DFT results

With r2SCAN+U, we obtain for tetragonal Li₂MnHfO₄ (P4₁) a B_0 of 85 GPa.
Calculations on rhombohedral KAsF₆ (R3̄m) with r2SCAN yield a weighted surface energy of the Wulff shape of 0.14 J/m^2, a Wulff area ratio A_{hkl}/A_total for the dominant form of 69 %, a flatness of the minimum-surface-energy crystal shape of 1, an elongation of the equilibrium crystal habit of 1.57, an equilibrium crystal shape (ECS) sphericity Ψ of 0.88 and a formation energy at a particle size of 5 nm of -2.627 eV atom⁻¹.
Calculations on PO2 (Pnma) with HSE06+D3 yield a calculated direct gap E_g^dir of 6.79 eV and a calculated density of 2.91 g/cc. In experiments on P2O4 (phase not stated), the density is 2.54 g/cm³ (molecular formula P4O8).
Calculations on Hᵢ in cubic AgAl₅S₈ (F4̄3m) with r2SCAN, against HSE06's band edges yield a donor ionization energy ΔE_D from the conduction band edge of 1.03 eV, an acceptor ionization energy ΔE_A from the valence band edge of 1.36 eV, a deepest defect level measured from the nearest band edge of 1.03 eV and a ΔE_form(H_i, q = +1) at the VBM of 0.79 eV.
With r2SCAN, we obtain for orthorhombic Ta₃Ru₈Al₇ (Cmmm) a cell volume per atom of 14.3 A^3/atom.
With r2SCANh, we obtain for tetragonal GaTaO₄ (I4₁md) a magnetic moment per atom of 0.00 μB per atom.
With r2SCAN, we obtain for C15 CaPt₂ (Fd3̄m) a surface energy of the most stable facet and termination of 1.22 J/m^2, a WF of the most easily formed facet in its most stable termination of 2.03 eV and a plan-view Pt share of the lowest-surface-energy plane of 68 %.
With r2SCAN+U, we obtain for a (010)-oriented monoclinic Al₃VO₆ surface (Pc) a surface energy γ of 3.40 J/m^2.
With PBEsol ΔSCF, scaled to measurement, we obtain for tetragonal SrCa₂AlO₄F (I4/mcm) (site: Sr) an estimated energy of the first Ce³⁺ 4f–5d absorption band of 4.53 eV.
With r2SCAN, we obtain for orthorhombic Mo₃ZnSi₅ (Fdd2) a magnetic moment per atom of 0.00 μB per atom.
With r2SCAN, we obtain for KSrCaNClF (P3m1) a calculated density of 3.21 g/cc and an energy of cohesion of 4.08 eV atom⁻¹.
Calculations on cubic Zr₅Cu₁₆Zn₃ (P4̄3m) with r2SCAN yield a highest magnetic moment on any atom of 0.75 μB, a spontaneous magnetization of 0.12 T and a magnitude of the spin polarisation P at the Fermi energy of 26 %.
With r2SCAN+rVV10, we obtain for tetragonal Hf₃Si₄Se₂ (I4/mmm) a magnetic moment per atom of 0.00 μB per atom.
Calculations on tetragonal Bi₃O₄I (P4/mmm) with r2SCAN+rVV10 yield a calculated density of 8.97 g/cc, a signed distance to the hull of all other phases (positive above) of 8 meV/atom and an energy of cohesion of 3.84 eV atom⁻¹.
Calculations on a (010)-oriented orthorhombic BiScO₃ surface (Pnma) with r2SCAN yield a valence band maximum below the vacuum level of 5.49 eV.
Calculations on triclinic CuHgBe₂InTe₅ (P1) with r2SCAN yield a magnetic moment per atom of 0.00 μB per atom.
With r2SCAN, we obtain for tetragonal Ru₂TaO₆ (P4₂/mnm) a B_0 of 261 GPa.
With r2SCAN+rVV10, we obtain for Ta7Nb6Te26 (Ama2) a calculated density of 7.59 g/cc, a signed distance to the hull of all other phases (positive above) of 34 meV/atom, an energy of cohesion of 4.66 eV atom⁻¹ and a total DOS at the Fermi energy of 0.14 per eV per atom.
With r2SCAN, we obtain for a (104)-oriented tetragonal CaIr₂Al₂ surface (I4/mmm) a surface energy γ of 1.49 J/m^2.
With r2SCAN, we obtain for tetragonal TiPt₅Si (I4/mmm) an enthalpy of formation of -0.87 eV atom⁻¹.
Calculations on monoclinic W₃TeS₅ (Cm) with r2SCAN+rVV10 yield a calculated density of 7.93 g/cc, a signed distance to the hull of all other phases (positive above) of 23 meV/atom and an energy of cohesion of 5.52 eV atom⁻¹.
With HSE06, we obtain for Na8UO6 (R-3) a calculated band gap E_g of 1.24 eV.
Calculations on 3R-TaSe2 (R3m) with r2SCAN+D4 yield a cell volume per atom of 22.7 A^3/atom. In the lab, TaSe2 (P63/mmc) shows a volume of 21.75 Å³/atom (diffraction).
With r2SCAN+rVV10, we obtain for spinel ZnIn₂S₄ (face: (1 1 1)) a weighted surface energy of the Wulff shape of 0.67 J/m^2, a flatness of the minimum-surface-energy crystal shape of 1, an elongation of the equilibrium crystal habit of 1, an equilibrium crystal shape (ECS) sphericity Ψ of 0.98, a formation energy at a particle size of 5 nm of -0.729 eV atom⁻¹ and a relative area of the {111} form in the equilibrium morphology of 0.0 %.
With r2SCAN, we obtain for TiAl2 (Immm) a magnetic moment per atom of 0.00 μB per atom.
Calculations on trigonal Cd₂ScTaO₆ (P3̄1c) with HSEsol yield a cell volume per atom of 12.3 A^3/atom.
With r2SCAN, we obtain for NiZrTe2 (Pmna) a cell volume per atom of 25.9 A^3/atom.
With HSE06, we obtain for cubic Ba₄Zr₃TiO₁₂ (Im3̄m) a calculated band gap E_g of 4.17 eV.
With r2SCAN+rVV10, we obtain for orthorhombic LiBaInS₃ (Imm2) a calculated density of 4.19 g/cc and an energy of cohesion of 4.15 eV atom⁻¹.
With r2SCANh, we obtain for monoclinic Mg₅Zn₂₁Ga₂Se₂₈ (Cm) a calculated electronic band gap E_g with SOC included of 1.65 eV, a calculated density of 4.86 g/cc and a signed distance to the hull of all other phases (positive above) of 49 meV/atom.
Calculations on orthorhombic Ac₃MgIr (Cmcm) with PBEsol yield a cell volume per atom of 35.9 A^3/atom.
Calculations on triclinic SrBi₆O₄(PO₄)₄ (P1̄) with the study of doping limits (r2SCAN, against HSE06's band edges) yield a depth of the n-type pinning level below the bottom of the conduction band of 1.44 eV and a p-type Fermi level limit above E_v of 1.85 eV.